compound	space group	system	method	remark	atomic volume [Å3/atom]	observed
TiAgAl2	Fm-3m	-	RPBE	-	16.9	-
Cs2FBr	P4/mmm	-	PET-MAD-S 1.6 (machine-learned potential)	-	40.5	-
InGaAlAs3	Cm	-	PET-OMat-S (machine-learned potential)	-	25.5	-
CsCl-type thallium iodide	Pm-3m	-	DFT (LDA)	-	33.4	volume 36.99 Å³/atom (diffraction)
In2AlGaP3As	Pmm2	at 3 GPa	SevenNet-0+D3(BJ) (machine-learned potential)	-	22.4	-
germanium nitride	P31c	-2.4% biaxial strain in the (0001) plane	DFT (r2SCAN)	-	12.0	-
Ga2TeS	R-3m	-1% biaxial strain in the (10-10) plane	DFT (r2SCAN)	-	21.6	-
Cs2NaFeF6	Fm-3m	-1.5% biaxial strain in the (001) plane	DFT-PBEsol	-	16.2	unstrained Cs2NaFeF6 (Fm-3m): volume 16.68 Å³/atom (diffraction)
Mg5Zn2O7	C2/m	-1.5% biaxial strain in the (100) plane	MACE-MPA-0+D3(BJ) (machine-learned potential)	-	9.3	-
GeSi3	P3m1	+1% biaxial strain in the (10-10) plane	Tersoff (force field)	-	20.9	-
In3NPAs	P3m1	-	DFT-PBEsol	-	22.7	-
Zr2CdP2	P4mm	at 10 GPa	PET-OMat-S (machine-learned potential)	-	22.0	-
LiPt2Ge	Fm-3m	-	DFT (r2SCAN)	-	13.8	-
Cd3SSe2	Cm	-1.5% uniaxial strain along [001]	Stillinger-Weber (force field)	-	26.5	-
Mo4SSeTe6	P3m1	+3% biaxial strain in the (10-10) plane	rev-vdW-DF2	-	24.9	-
hafnium oxysulfide	P2_13	-	MACE-MPA-0 (machine-learned potential)	-	15.3	-
Ca3LaGe8	P-4m2	-0.5% biaxial strain in the (100) plane	DFT-PBE	-	24.2	-
Pb2SnSe3	Pmmm	-	MACE-MPA-0 (machine-learned potential)	-	26.2	-
Ba2SnTiO6	P4/mmm	started as Pmm2	MACE-MPA-0 (machine-learned potential)	-	13.8	-
SbBN2	R3m	-	DFT (r2SCAN)	-	10.6	-
titanium monosilicide	Cmmm	-2% uniaxial strain along [100]	DFT-PBE	-	14.6	-
rutile hafnium oxide	P4_2/mnm	-0.8% biaxial strain in the (001) plane	DFT (LDA)	-	12.0	unstrained HfO2 (P21/c): volume 11.53 Å³/atom (diffraction)
AgAs3	Pm-3m	-	DFT-PBE	-	19.5	-
TiNiAl2	I4/mmm	+1.5% uniaxial strain along [001]	MEAM (force field)	doubtful: it relaxed to a cell whose proportions differ from the given one's by over 8%	15.0	-
c-sodium tetraselenophosphate	-	-	DFT-PBEsol	-	23.7	-
Mg3Al2O6	R3m	at 12 GPa	DFT-PBEsol	-	9.8	-
AlGa2P3O12	C2	+2% uniaxial strain along [010]	DFT-PBE	-	13.8	-
In4AsN3	P-43m	+0.75% uniaxial strain along [001]	DFT-PBE	-	18.9	-
In5AgTe3	P-62m	-	DFT (r2SCAN)	-	30.2	-
La2AlNiO6	P4/mmm	+1% biaxial strain in the (001) plane	DFT-PBEsol	-	11.0	-
Li4NbO4	I4/m	-3% uniaxial strain along [100]	PET-MAD-S 1.6 (machine-learned potential)	-	10.5	-
fcc molybdenum	-	-	CHGNet 0.3.0 (machine-learned potential)	-	16.2	Mo (Im-3m): volume 15.59 Å³/atom (diffraction)